rock-salt AlN, (001) surface, 10.1 Å slab by PET-OMAD-S (machine-learned potential) → γ_surf 1.50 J/m2
hexagonal Pt₂Sn₃ [P6₃/mmc, No. 194], neutral Sn vacancy (6-fold site), 30-atom simulation cell, Pt-rich chemical potentials by r2SCAN (remark: doubtful: it includes the strain energy of another functional's geometry) → defect formation energy 0.94 eV
hexagonal RuIr [P6̄m2, No. 187], (112̄0) surface, 8.1 Å slab by MACE-MPA-0 (machine-learned potential) → γ_surf 3.12 J/m2
YLuTa2O8 [P2], neutral Lu interstitial, 24-atom cell, from the pure elements by optB88-vdW (remark: doubtful: it includes the strain energy of another functional's geometry) → defect formation energy 3.00 eV
GaAl2Sb3 [P3m1], (11-20) surface, 10.9 Å film by HSE06 → calculated lowest direct band-gap energy E_dir 1.399 eV
trigonal InGaAsSb [P3m1, No. 156], (112̄0) surface, 8.6 Å slab by PBEsol → mean nearest-neighbour (NN) spacing 2.557 Å, geometric slab thickness excluding atomic radii 7.608 Å, shortest interatomic distance 2.441 Å
trigonal Ga₂NAs [P3m1, No. 156], (112̄0) surface, 3.6 Å slab by PBEsol → ionisation energy 5.32 eV
orthorhombic Ba₂TeS₅ [Cmm2, No. 35] by PBE → calculated band gap 0.90 eV
L11 CuNi [R3̄m, No. 166], (112̄0) surface, 5.0 Å slab by PBEsol → WF 4.65 eV
tetragonal Al₂SbAs [P4̄m2, No. 115], Ge on the As site, 1 in every 8 substituted by PBE → ΔE_sub 1.39 eV
trigonal Au₃AgIn [P3m1, No. 156] by PBE (remark: doubtful: the k-mesh, or the interpolation on it, may be too coarse) → density of electronic states g(E) within roughly 0.2 eV on either side of the Fermi level 0.330 states/eV per atom
alpha-Ga, (001) surface, 7.0 Å slab by PBE → WF 4.12 eV [experiment: Ga (Cmce): work function 4.32 eV (polycrystal, photoelectric effect)]
FeCoPtNi [Pmmm], Pd substituting for Ni, 25% Pd by PBEsol → lattice constant a 3.627 Å, unit-cell parameter b 3.651 Å, lattice parameter c 3.687 Å, mean dopant-site bond length (CN = 12) 2.627 Å, ΔV_atom/V_atom 2.506 %
tetragonal HfTiN₂ [P4/mmm, No. 123], (110) surface, 8.7 Å slab by PBE → density of electronic states g(E) within roughly 0.2 eV on either side of the Fermi level 0.446 states/eV per atom
ZrTiSi4 [Amm2], (010) surface, 7.2 Å film by PBEsol → mean nearest-neighbour (NN) spacing 2.489 Å, geometric slab thickness excluding atomic radii 5.935 Å, shortest interatomic distance 2.375 Å
monoclinic HfZrO₄ [Pc, No. 7], (010) surface, 15.1 Å slab by LDA → conduction band minimum below the vacuum level 3.82 eV
orthorhombic Ta₂O₅ [Cmmm, No. 65], neutral O vacancy (site 1 of 3), 28 atoms/cell by PBEsol (remark: doubtful: the moment doesn't fit the electron count, so bands are partly filled on this k-mesh) → net spin magnetic moment per cell 1.189 μ_B, maximum atom-resolved spin moment 0.257 μ_B
skutterudite IrSb₃ by HSEsol → calculated largest energy gap near the Fermi level 0.712 eV, calculated highest occupied to lowest unoccupied eigenvalue gap 0.712 eV
monoclinic InGa₃PAs₂Sb [Pm, No. 6] by PBEsol → formation enthalpy -0.17 eV/atom
YSc2AlN4 [Pmmm] by PET-OMAD-S (machine-learned potential) → formation enthalpy -1.73 eV/atom
Sb4SSeTe4 [Pm], sheet, 1 layer by PBE+D3(BJ) (remark: doubtful) → conduction band minimum below the vacuum level 4.69 eV
orthorhombic In₃Al₂As₂Sb₃ [Imm2, No. 44], (100) surface, 6.7 Å slab by r2SCAN → ionisation energy 4.86 eV
CoNiGe2 [Pmc21], Fe substituting for Co, under +2% of biaxial strain in the (100) plane (on the ordered crystal's own axes), 25% Fe by PBE → lattice constant a 3.308 Å, unit-cell parameter b 6.062 Å, lattice parameter c 5.405 Å, mean dopant-site bond length (CN = 10) 2.580 Å, ΔV_atom/V_atom -0.233 %
zinc-blende NbN, (110) surface, 11.8 Å slab by PBE → γ_surf 0.59 J/m2
orthorhombic Cu₃BrI₂ [Imm2, No. 44], (100) surface, 4.2 Å slab by PW91 → conduction band minimum below the vacuum level 2.33 eV
hexagonal MoSSe [P6₃mc, No. 186], freestanding sheet, 4 layers thick by LDA (remark: doubtful) → conduction band minimum below the vacuum level 3.62 eV
rhombohedral CaCN₂ [R3̄m, No. 166], (112̄0) surface, 7.4 Å slab by LDA (remark: doubtful: it includes the strain energy of another functional's geometry) → γ_surf 0.82 J/m2
trigonal WMo₂S₄Se₂ [P3m1, No. 156], neutral Se vacancy (next to 3 Mo), 36-atom cell, chemical potentials of the pure elements by vdW-DF (remark: doubtful: it includes the strain energy of another functional's geometry) → defect formation energy 1.86 eV
rhombohedral RhCo [R3̄m, No. 166], (112̄0) surface, 6.5 Å slab by PBE → WF 4.11 eV
LiAg [P63/mmc], (10-10) surface, 12.7 Å film by PW91 → density of electronic states g(E) within roughly 0.2 eV on either side of the Fermi level 0.348 states/eV per atom
wurtzite ZnO, (101̄0) surface, 8.4 Å slab by PBE+D3(BJ) → conduction band minimum below the vacuum level 4.79 eV [experiment: electron affinity 4.6 eV ((10-10) face)]
hexagonal GaS, freestanding sheet, 2 layers thick by vdW-DF2 → cleaving energy 0.25 J/m2